At the PW91 level, Zn4SnMgO6 in P3m1, #156 (remark: doubtful: it includes the strain energy of another functional's geometry) shows a formation energy of -1.56 eV per atom.
According to PBE, GeSi3C3Sn in Pmm2, #25 ([100] axis strained uniaxially by -1.5%) has a volume of 13.7 Å³ per atom.
According to PBE, ordered Sc0.4In0.2Al0.4N in C2/m, #12 has a volume of 10.6 Å³ per atom.
At the r2SCAN level, TiAl2SrO6 in R32, #155 (6 GPa) shows a hole mass (harmonic mean over directions) of 1.323 m_e.
At the PET-OMAD-S (machine-learned potential) level, Pt3Hg in Pm-3m (+0.8% biaxial strain in the (111) plane) (remark: without LO-TO splitting) shows a highest zone-center phonon of 173 cm⁻¹.
At the HSE06@PBE level, ordered Sn0.5Ge0.5Se in Pmc2_1, #26 shows a computed smallest direct gap of 1.396 eV.
According to PBEsol, Co4WNb in F-43m, #216 (-2.25% axial strain along [110] at fixed cross-section) (remark: doubtful) has an energy relative to the unstrained cell of 9.641 meV/atom.
According to WC, diamond cubic Si in Fd-3m, #227 has a Poisson's ratio (Hill average) of 0.231, a Vickers hardness (empirical estimate) of 9.292 GPa, a longitudinal speed of sound in a polycrystal of 8.711 km/s, a transverse speed of sound in a polycrystal of 5.149 km/s and an elastic Debye temperature of 624.7 K. Measurements on it find a Poisson's ratio of 0.28 (diamond cubic, 300 K, (100) orientation), a Vickers hardness of 12 GPa, a longitudinal speed of sound of 8.43 km/s (approximate), a transverse speed of sound of 5.4 km/s and a Debye temperature of 645 K (diamond, 300 K).
At the PBE+D3(BJ) level, BiSeBr in Pnma, #62 ([100] axis strained uniaxially by -0.8%) shows a computed band gap of 1.51 eV. Experimentally, unstrained BiSeBr (Pnma) has an optical gap of 1.54 eV (light polarised E perpendicular to c).
According to r2SCAN, TlAuCs2I6 in P4/mmm, #123 (8 GPa) has a lattice constant a of 5.600 Å, a lattice constant c of 11.11 Å, a density of 6.809 g/cm³, a mean distance to the nearest neighbour of 2.985 Å, a shortest distance from Au to its first shell of neighbours of 2.693 Å and a longest distance from Au to its first shell of neighbours of 2.693 Å.
At the LDA (VWN) level, WPbSe4 in P2/m, #10 shows a density of states within about 0.2 eV of the Fermi level of 0.352 states/eV per atom.
At the rigid-ion Morse (force field) level, ordered Mg0.5Zn0.5O in Cm, #8 (Cm ordered phase, 56% dissimilar pairs) shows a volume of 11.8 Å³ per atom.
According to SevenNet-0 (machine-learned potential), ordered Zn2Sn0.5Si0.5O4 in I-4, #82 has a lowest optical phonon at the zone centre (negative if imaginary) of 78.60 cm⁻¹.
According to r2SCAN, Zn2Cd3MgO6 in Cm, #8 (remark: doubtful: it includes the strain energy of another functional's geometry) has a formation energy of -1.60 eV per atom.
At the PBEsol level, NbInSr2N4 in C2/m, #12 (remark: doubtful: it includes the strain energy of another functional's geometry) shows a formation energy of -0.69 eV per atom.
At the PBEsol level, Hf5CN4 in R-3m (+2% biaxial strain in the (0001) plane) shows a lattice constant a of 3.261 Å, a lattice constant c of 38.45 Å, a density of 13.52 g/cm³, a mean distance to the nearest neighbour of 2.267 Å, a shortest distance from N to its first shell of neighbours of 2.261 Å and a longest distance from N to its first shell of neighbours of 2.314 Å.
At the PBEsol level, ordered TiGe0.25Si1.75 in C2, #5 ([001] axis strained uniaxially by -1.2%) shows a computed band gap of 0.00 eV.
According to PBEsol, rock-salt TiN in Fm-3m, #225 has a bulk modulus of 302 GPa. In experiments on it, the bulk modulus is 318 GPa (rock-salt).
According to PBEsol, ordered Hf0.5Zr0.5O2 in Pc, #7 ([001] axis strained uniaxially by +0.75%) has an electron effective mass of 1.46 electron masses.
At the PET-OMat-S (machine-learned potential) level, Si2CGe in I-42d, #122 ((100) in-plane biaxial strain of -0.75%) shows a lowest optical phonon at the zone centre (negative if imaginary) of 146.9 cm⁻¹.
At the PBEsol level, ordered Sc0.5In0.5N in C2/m, #12 shows a volume of 11.9 Å³ per atom.
At the GFN1-xTB (tight binding) level, ordered W0.75Mo0.25Se2 in Pmm2, #25 (+3.6% axial strain along [010] at fixed cross-section) shows an energy relative to the unstrained cell of 4.717 meV/atom and a uniaxial stress, positive in tension of 1.945 GPa.
At the PBEsol level, Ga4PAs2Sb in I-42m shows an elastic constant C13 of 48.40 GPa, an elastic constant C33 of 105.8 GPa, an elastic constant C44 of 53.40 GPa, a Poisson's ratio (Hill average) of 0.244, a Vickers hardness (empirical estimate) of 6.313 GPa and a longitudinal speed of sound in a polycrystal of 4.881 km/s.
According to PBEsol, α-WO3 in P4/nmm, #129 (+1.5% biaxial (001) strain at constant perpendicular cell length) has a lowest optical phonon at the zone centre (negative if imaginary) of -230.5 cm⁻¹.